Formula & Space group & Theory & Result & experimental value \\
\hline
epsilon-Cu3Sn & Pmmn & r2SCAN & bulk modulus 125 GPa & bulk modulus 113.8 GPa (ultrasonic pulse-echo) \\
BaVSi$_{2}$O$_{7}$ & I4/m & r2SCAN+U & formation enthalpy -3.07 eV atom⁻¹ & - \\
InAsTe$_{3}$ & Cmc2$_{1}$ & HSE06 & computed bandgap energy 0.64 eV & - \\
(0001) MnIr$_{2}$Al$_{4}$ surface & R$\bar{3}$m & r2SCAN & E$_{vac}$ − E$_{F}$ 4.10 eV & - \\